Crystal  Symmetry  Case  Functional  Result  observed
SiGe  P3m1  -  DFT (PBEsol)  unit cell dimension a 3.912 Å; unit-cell parameter c 19.40 Å  -
rock-salt scandium monosulphide  -  -  DFT (PBE)  unit cell dimension a 5.217 Å; crystallographic density Dx 3.603 g cm⁻³; mean nearest-neighbour distance 2.608 Å; average bond length from Sc to its 6 closest atoms 2.608 Å  a = 5.166 Å (diffraction), density = 3.66 g/cm³ (x-ray)
Pb2SSe  C2/m  Al substituting for Pb (next to 2 S and 4 Se), 12.5% Al  r2SCAN meta-GGA  unit cell dimension a 14.00 Å; cell length b 4.220 Å; unit-cell parameter c 7.385 Å; avg. dopant–NN distance (6 neighbors) 2.629 Å; volume change per atom -4.024 %  -
portlandite CaH2O2  -  -  r²SCAN+D3(BJ)  unit cell dimension a 3.572 Å; unit-cell parameter c 4.747 Å; crystallographic density Dx 2.346 g cm⁻³; mean nearest-neighbour distance 1.245 Å; average layer spacing d_avg 4.747 Å  a = 3.6, c = 4.9 Å (CdI2 type), density = 2.2 g/cm³ (relative density)
InGaAsSb  R3m  -  DFT (PBEsol)  unit cell dimension a 4.308 Å; unit-cell parameter c 21.34 Å  -
In2SeS  R3m  -  PBE+D3(BJ)  unit cell dimension a 3.957 Å; unit-cell parameter c 24.51 Å; crystallographic density Dx 5.105 g cm⁻³; mean nearest-neighbour distance 2.598 Å; average layer spacing d_avg 8.171 Å  -
Na2AgBi3S6  P-1  -  DFT (PBE)  unit cell dimension a 4.053 Å; cell length b 7.130 Å; unit-cell parameter c 10.68 Å  -
MnPS3  C2/m  Ge substituting for Mn, 1 in 6  rev-vdW-DF2  unit cell dimension a 6.045 Å; cell length b 10.48 Å; unit-cell parameter c 6.718 Å; avg. dopant–NN distance (6 neighbors) 2.708 Å; volume change per atom 2.031 %  -